A neutral molybdenum vacancy in Ta-Mo compound Ta2Mo in I4/mmm, tetragonal (27-atom simulation cell) was studied in HSE06, where its DOS near E_F (about ±0.4 eV) equals 0.745 states/eV per atom.

Within HSE06, BeCu2SnS4 in C2 is found to have a theoretical electronic band gap of 1.80 eV.

Within LDA, the niobium tungsten nickel germanide NbW3Ni4Ge4 in Pm, monoclinic (remark: doubtful: it includes the strain energy of another functional's geometry) is found to have an E_form of -0.22 eV per atom.

Within PBEsol, Na2LiMoO3F3 in R3 (remark: doubtful: the cell and its end members may not have kept one structure) is found to have an enthalpy of mixing ΔH_mix from the R3 end members Na3MoO3F3 and Li3MoO3F3 of 8.640 meV atom⁻¹.

Within LDA, a neutral silicon vacancy (site 5 of 9) in Sn2GeSi9 in Pmm2, orthorhombic (48-atom supercell, referenced to the pure elements) (remark: doubtful: it includes the strain energy of another functional's geometry) is found to have a formation energy of 2.99 eV.

Within HSE12s, ErPdBi in F-43m is found to have a maximum atom-resolved spin moment of 2.999 μ_B.

Within r2SCAN, the (100) face of YNi2B2C in I4/mmm, tetragonal (thickness t = 5.3 Å) is found to have an E_vac − E_F of 4.04 eV.

Within r²SCAN+rVV10, the (010) face of Ti-Fe-Ni compound Ti4FeNi in Cmmm, orthorhombic (thickness t = 14.3 Å) (remark: doubtful) is found to have a magnetic moment per atom of 0.31 Bohr magnetons per atom.

Within r2SCAN, titanium on the zirconium site (15-fold site) in zirconium germanide Zr5Ge3 in P6_3/mcm, hexagonal (1 in every 20 substituted) is found to have a DOS near E_F (about ±0.4 eV) of 0.515 states/eV per atom.

Within PBEsol+DMFT, the (110) face of iron cobalt gallium silicide FeCoGaSi in F-43m, cubic (thickness t = 3.9 Å) is found to have a largest paramagnetic-state d-shell local moment at long times of 1.514 μ_B, a maximum instantaneous local moment of a d shell of 2.121 μ_B and a quasiparticle mass renormalisation of 3.123.

the cesium rubidium chromium fluoride Cs2RbCrF6 in Fm-3m, cubic was studied in HSE06, where its average volume per atom equals 19.8 Å³/atom.

The (010) face of Ag2CdSiS3Se in Cm, monoclinic (thickness t = 11.7 Å) was studied in r2SCAN, where its surface formation energy equals 0.43 J m⁻².

Within r²SCAN+rVV10, CrAsS4 in C2/m, monoclinic is found to have a theoretical density of 3.364 g/cm³, an average nearest-neighbor distance ⟨d_NN⟩ of 2.215 Å, a lattice constant a of 11.29 Å, a unit-cell edge length b of 7.264 Å, a lattice parameter c of 6.144 Å and a ∠(a, c) of the conventional cell of 90.91 degrees.

Within rev-vdW-DF2, tellurium on the germanium site in thortveitite-type Sc2Ge2O7 in C2/m, monoclinic (1 in every 6 substituted) (remark: doubtful: it includes the strain energy of another functional's geometry) is found to have a substitution energy of 3.40 eV.

The (100) face of tantalum niobium arsenide TaNb2As in I-4, tetragonal (thickness t = 10.3 Å) was studied in PBEsol, where its surface formation energy equals 2.40 J m⁻².

Within HSE06, the (11-20) surface of KCrOsO6 in P312 (7.6 Å film) (remark: not the ground state) is found to have a theoretical electronic band gap of 0.88 eV.

Indium on the aluminum site in La-Pd-Al compound La5Pd2Al in Fmmm, orthorhombic (1 in every 4 substituted) was studied in rev-vdW-DF2 (remark: doubtful: it includes the strain energy of another functional's geometry), where its substitution energy equals -0.39 eV.

Within mBEEF, the (10-11) face of Mg-Pt-Ag compound Mg6PtAg2 in P-3m1, trigonal (thickness t = 14.7 Å) is found to have an E_vac − E_F of 3.52 eV.

The (100) face of Ca2CuO2Cl2 in I4/mmm, tetragonal (thickness t = 5.7 Å) was studied in HSE06 (remark: doubtful), where its E_vac − E_F equals 4.86 eV.

Within HSE06, phosphorus on the tellurium site in alpha-TeO2 in P4_12_12, tetragonal (1 in every 8 substituted) is found to have a lattice constant a of 4.916 Å, a lattice parameter c of 7.640 Å, a doped-site bond distance d_avg, averaged over the 4 nearest neighbours of 1.541 Å and a lattice volume change on a per-atom basis of -0.239 %.

Hf2MoTi2S5Se5 in Cm, monoclinic was studied in PBEsol, where its magnetic moment per atom equals 0.07 Bohr magnetons per atom.

Within r2SCAN, the (010) face of Cu2TeSe3 in Cc, monoclinic (thickness t = 11.4 Å) is found to have a conduction band minimum below the vacuum level of 4.55 eV.

The (100) face of Pb2SeTe in I4_1/amd, tetragonal (thickness t = 9.4 Å) was studied in PET-MAD-S 1.6 (machine-learned potential), where its surface formation energy equals 0.26 J m⁻².

As measured, NbS2 (P-3m1) has a = 3.42, c = 5.938 Å (film, 293 K, synchrotron powder XRD). As measured, NbS2 (R3m) has a density of 4.54 g/cm³. Within r²SCAN+D3(BJ), 1T-NbS2 is found to have a lattice constant a of 3.368 Å, a lattice parameter c of 5.882 Å, a theoretical density of 4.513 g/cm³, an average nearest-neighbor distance ⟨d_NN⟩ of 2.471 Å and a mean nearest-neighbour (NN) distance of sulfur for a coordination number of 3 of 2.471 Å.